Calculated properties

Zr4HfSe10 in No. 71 was studied in HSE06, where its theoretical energy band gap equals 0.00 eV.

Experiment gives unstrained AlSb (F-43m) a volume of 28.86 Å³/atom (diffraction). Within PET-MAD-S 1.6+D3(BJ) (machine-learned potential), wurtzite AlSb in P63mc (-1.5% biaxial strain in the (10-10) plane) is found to have a cell volume per atom of 28.5 Å3/atom.

In experiments on YMnO3 (hexagonal, P63cm), the saturation moment per atom is 0.04 μB (in a saturating field, average per Mn over oxygen-deficient strained film on Al2O3 with coexisting ferromagnetic and antiferromagnetic regions, SQUID magnetometry). YMnO3 in No. 194 (with the lattice vectors of ScMnO3) was studied in PBEsol, where its magnetic moment equals 0.75 μB/atom.

GePbCSn in No. 25 was studied in PBEsol (remark: doubtful: it relaxed to a cell whose proportions differ from the given one's by over 8%), where its cell volume per atom equals 23.2 Å3/atom.

Ga3Al2N2As3 in No. 160 was studied in MACE-MPA-0 (machine-learned potential), where its formation energy per atom equals -0.38 eV atom⁻¹.

Within SevenNet-l3i5 (machine-learned potential), Hf4GeAlC2 in P-6m2 (remark: without LO-TO splitting) is found to have an ω_max(Γ) of 511 1/cm.

When Cd (P63/mmc) is measured, the volume is 21.59 Å³/atom (diffraction). Cd in P6/mmm was studied in PET-OMAD-S (machine-learned potential), where its cell volume per atom equals 21.4 Å3/atom.

MgZnO2 in P3m1 was studied in PBEsol (remark: without LO-TO splitting), where its ω_max(Γ) equals 536 1/cm.

Within SevenNet-l3i5+D3(BJ) (machine-learned potential), LaLuO3 in R-3c is found to have a formation energy per atom of -3.63 eV atom⁻¹.

Within PET-OMat-S (machine-learned potential), a two-dimensional (2D) nanosheet of TaSnSe4 is found to have a formation energy per atom of -0.56 eV atom⁻¹.

SnZnO2 in No. 99 was studied in HSE06@PBE, where its theoretical energy band gap equals 2.20 eV.

Experiment gives BaMnSb2 (I4/mmm) at ambient pressure a volume of 31.22 Å³/atom (diffraction). Within MACE-MPA-0 (machine-learned potential), BaMnSb2 in I-4m2 (at 8 GPa) is found to have a cell volume per atom of 26.3 Å3/atom.